Simulation summary

1. cubic perovskite RbCdF3: r2SCAN meta-GGA bulk modulus 66 GPa [measured: bulk modulus = 61.4 GPa (adiabatic)]
2. Ti8Nb3SbO26 in P2/m: r2SCAN+U shear modulus 66 GPa, Young's modulus 176 GPa
3. Fe3GaGe2 in P6/mmm, (20-21) surface: r2SCAN meta-GGA work function 4.47 eV
4. LiZr2TaC2O2 (0001) surface in R-3m, No. 166: r2SCAN meta-GGA work function 1.21 eV
5. ordered Mg0.5Cd0.5Te in P-3m1, No. 164: r2SCAN+rVV10 shear modulus 16 GPa, Young's modulus 44 GPa
6. Ca3HgO2(O2)2 in C2, No. 5: r2SCAN meta-GGA energy of formation -2.05 eV per atom
7. V2MoO8 in Cm, No. 8: r2SCAN meta-GGA volume 13.2 Å³ per atom [measured: V2MoO8 (Cmm2): volume = 13.18 Å³/atom (diffraction)]
8. RbPt2Ge2 in Fmmm, No. 69: r2SCAN meta-GGA shear modulus 17 GPa, Young's modulus 43 GPa